Computed values

Formula & Space group & Case & experimental value & Method & Remark & Result \\
\hline
rock-salt TiN & Fm-3m & - & - & WC & - & electronic density of states near the Fermi level (within about 0.2 eV) 0.422 states/eV per atom; Fermi-surface average of v_F 7.064 10⁵ m/s \\
InLiO & P4/mmm & - & - & AM05 & - & electronic density of states near the Fermi level (within about 0.2 eV) 0.158 states/eV per atom; Fermi-surface average of v_F 7.309 10⁵ m/s \\
211 MAX phase vanadium aluminium carbide & - & - & - & GGA-PBE & - & electronic density of states near the Fermi level (within about 0.2 eV) 0.578 states/eV per atom \\
CaNi₂Si₂ & I4/mmm & at 6 GPa & - & BLYP & - & electronic density of states near the Fermi level (within about 0.2 eV) 0.557 states/eV per atom \\
AuTlH₄ & Cmmm & - & - & GGA-PBE & - & electronic density of states near the Fermi level (within about 0.2 eV) 0.084 states/eV per atom \\
MnCoPtPd & Pmmm & - & - & DFT-LDA & - & electronic density of states near the Fermi level (within about 0.2 eV) 1.400 states/eV per atom; Fermi-surface average of v_F 2.556 10⁵ m/s; DOS spin polarization near E_F 21.13 %; maximum local spin moment 2.878 μ_B \\
beta-SrSi2 & I41/amd & +2.4% uniaxial strain along [001] & - & GGA-PBEsol & - & electronic density of states near the Fermi level (within about 0.2 eV) 0.288 states/eV per atom; strain energy 5.063 meV/atom; longitudinal stress in uniaxial tension (+) or compression (−) 3.126 GPa \\
L12 Pt3Ga & Pm-3m & -1.5% uniaxial strain along [111] & - & GGA-PBEsol & - & electronic density of states near the Fermi level (within about 0.2 eV) 0.618 states/eV per atom; Fermi-surface average of v_F 3.567 10⁵ m/s; strain energy 3.168 meV/atom; longitudinal stress in uniaxial tension (+) or compression (−) -4.534 GPa \\
double perovskite Ba₂CoMoO₆ & - & at 10 GPa & Ba2CoMoO6 (Fm-3m) at ambient pressure: ordered moment 2 μB (for Co, 4 K, neutron diffraction) & vdW-DF2 & - & electronic density of states near the Fermi level (within about 0.2 eV) 0.460 states/eV per atom; DOS spin polarization near E_F -99.70 %; maximum local spin moment 2.579 μ_B \\
VW₂CN₂ & Cm & - & - & r²SCAN & - & electronic density of states near the Fermi level (within about 0.2 eV) 0.326 states/eV per atom \\
RuNi₂Si₆ & P3̄m1 & +4.5% shear strain between [11-20] and [1-100] & - & GGA-PBE & - & electronic density of states near the Fermi level (within about 0.2 eV) 0.273 states/eV per atom; strain energy 4.106 meV/atom; shear stress 2.108 GPa \\
manganese aluminum (MnAl) & Pm3̄m & - & MnAl (τ, P4/mmm): ordered moment 1.94 μB (for Mn) & GGA-PBEsol & - & electronic density of states near the Fermi level (within about 0.2 eV) 1.023 states/eV per atom; Fermi-surface average of v_F 2.631 10⁵ m/s; DOS spin polarization near E_F -82.85 %; maximum local spin moment 1.836 μ_B \\
PtAgPb & Imma & - & - & GGA-PBEsol & - & electronic density of states near the Fermi level (within about 0.2 eV) 0.645 states/eV per atom \\
Re₆PbGeC₂ & P4/mmm & - & - & MS2 & - & electronic density of states near the Fermi level (within about 0.2 eV) 0.964 states/eV per atom \\
TiPd₅ & F4̄3m & on the lattice of ZrPd5 & - & rSCAN & - & electronic density of states near the Fermi level (within about 0.2 eV) 0.776 states/eV per atom \\
TiSi2NbC4 & P3m1 & -0.8% biaxial strain in the (0001) plane & - & GGA-PBE & - & electronic density of states near the Fermi level (within about 0.2 eV) 0.319 states/eV per atom \\
NbPtS₄ & P3̄m1 & - & - & r2SCAN+rVV10 & - & electronic density of states near the Fermi level (within about 0.2 eV) 0.364 states/eV per atom \\
MoSnS4 & - & sheet & - & BLYP & - & electronic density of states near the Fermi level (within about 0.2 eV) 0.377 states/eV per atom \\
Ca2CuO2Cl2 & I4/mmm & - & - & DFT-LDA & - & electronic density of states near the Fermi level (within about 0.2 eV) 0.129 states/eV per atom \\
SnSi4C2Ge3 & Cm & +2% biaxial strain in the (001) plane & - & PBE+D3 & - & electronic density of states near the Fermi level (within about 0.2 eV) 0.049 states/eV per atom \\
cubic monostrontium ruthenate & Pm3̄m & - & SrRuO3 (Pnma): ordered moment 1.4 μB (for Ru, neutron powder diffraction) & DFT-LDA & doubtful & electronic density of states near the Fermi level (within about 0.2 eV) 0.733 states/eV per atom; maximum local spin moment 0.785 μ_B \\
Au₄C₃ & R3̄m & - & - & GGA-PBEsol & - & electronic density of states near the Fermi level (within about 0.2 eV) 0.431 states/eV per atom \\
Fe₃Co₂Ni & P3̄m1 & - & - & DFT-LDA & - & electronic density of states near the Fermi level (within about 0.2 eV) 1.254 states/eV per atom; DOS spin polarization near E_F -73.90 %; maximum local spin moment 2.515 μ_B \\
PbSnBi₂ & R3m & - & - & r2SCAN+rVV10 & - & electronic density of states near the Fermi level (within about 0.2 eV) 0.277 states/eV per atom; Fermi-surface average of v_F 3.613 10⁵ m/s \\
simple cubic elemental antimony & - & at 0.5 GPa & - & GGA-PBEsol & - & electronic density of states near the Fermi level (within about 0.2 eV) 0.465 states/eV per atom; Fermi-surface average of v_F 16.29 10⁵ m/s \\
elemental iron (Fe) & Im3̄m & started as bcc & shear modulus 82 GPa (polycrystal, electrolytic), Young's modulus 211 GPa (bcc), C11 237 GPa (bcc, 250 K) & DFT-LDA & - & electronic density of states near the Fermi level (within about 0.2 eV) 1.044 states/eV per atom; Fermi-surface average of v_F 4.201 10⁵ m/s; DOS spin polarization near E_F 29.93 %; Hill shear modulus 118.8 GPa; Young's modulus (Voigt–Reuss–Hill average) 308.6 GPa; C11 363.1 GPa \\
Fe6CoNi & Amm2 & +1% biaxial strain in the (001) plane, other dimensions held & - & GGA-PBEsol & - & electronic density of states near the Fermi level (within about 0.2 eV) 0.973 states/eV per atom; DOS spin polarization near E_F -41.19 %; maximum local spin moment 2.536 μ_B; mean in-plane stress σ_∥ (positive = tensile) 4.312 GPa \\
tungsten(VI) sulfide (WS₃) & Pm3̄m & - & - & DFT-LDA & - & electronic density of states near the Fermi level (within about 0.2 eV) 0.613 states/eV per atom; Fermi-surface average of v_F 5.694 10⁵ m/s \\
TiSTe & P3̄m1 & - & - & DFT-LDA & - & electronic density of states near the Fermi level (within about 0.2 eV) 0.627 states/eV per atom \\
Ga₄S₃Te₃ & Immm & at 2 GPa & - & PBE+D3(BJ) & - & electronic density of states near the Fermi level (within about 0.2 eV) 0.368 states/eV per atom \\
Pt3Te2 & - & sheet & - & GGA-PBE & doubtful & electronic density of states near the Fermi level (within about 0.2 eV) 0.344 states/eV per atom \\
RuCoNi & I4mm & - & - & r²SCAN & - & electronic density of states near the Fermi level (within about 0.2 eV) 1.091 states/eV per atom; Fermi-surface average of v_F 3.470 10⁵ m/s; DOS spin polarization near E_F -13.49 %; maximum local spin moment 1.811 μ_B \\